First-principles data

compound  symmetry  method  V_RPA [Å^3/atom]  expt.
Co2MnO5(OH)  Cm  the RPA on the volume (on r2SCAN's orbitals)  8.42  -
HfMgLi2O4  I-4m2, no. 119  the RPA on the volume (on r2SCAN's orbitals)  9.76  -
Li5AsO  P21/m, no. 11  the RPA on the volume (on r2SCAN's orbitals)  12.26  -
NbCu2SbO6  C2/m, no. 12  the RPA on the volume (on r2SCAN's orbitals)  13.54  -
YBe[BO3(OH)](OH)  P21  the RPA on the volume (on r2SCAN's orbitals)  8.29  -
Zn3IrU2  P63/mmc, no. 194  the RPA on the volume (on r2SCAN's orbitals)  16.81  -
SiB2O5  P3121  the RPA on the volume (on r2SCAN's orbitals)  11.08  -
Sc2BaO4  Fd-3m, no. 227  the RPA on the volume (on r2SCAN's orbitals)  15.09  Sc2BaO4 (C2/c): volume = 14.01 Å³/atom (diffraction)